Compound & Space group & System & Functional & Result & experiment \\
\hline
FeB-type HfSi & - & - & SevenNet-0 (machine-learned potential) & volume 17.2 A^3/atom & volume 16.97 Å³/atom (diffraction) \\
Y$_{6}$ScGaN$_{8}$ & P2/m & - & PET-OMAD-S (machine-learned potential) & formation energy from the elements -1.63 eV per atom & - \\
CaMgAsI & Pmm2 & ε$_{biax}$ = +3% in the (001) plane, all other strains zero & PBE+D3(BJ) & lowest q = 0 optical phonon frequency ν$_{opt}$ (minus sign if imaginary) 45.12 1/cm & - \\
Sn2Si4C5Ge & P3m1 & - & LDA & average DOS within approximately ±0.4 eV of the Fermi level 0.167 states/eV per atom & - \\
In$_{2}$GaAlP$_{4}$ & R3m & - & GW (G₀W₀@PBE) & calculated minimum direct band gap 1.641 eV & - \\
double perovskite Ba$_{2}$MgWO$_{6}$ & - & -3% axial strain in the [001] direction & PBE0@PBE & calculated minimum direct band gap 5.371 eV & - \\
Nb$_{8}$CN$_{7}$ & C2/m & +0.5% axial strain in the [100] direction & PBEsol & average DOS within approximately ±0.4 eV of the Fermi level 0.272 states/eV per atom; strain energy 0.358 meV per atom; tension-positive uniaxial stress 2.517 GPa & - \\
Na2CuClBr2 & P3m1 & on the lattice of Ag2CuClBr2 & PBE & average nearest-neighbor distance 2.750 Å; mean bond length between the Na site and its 6 nearest neighbours 2.887 Å & - \\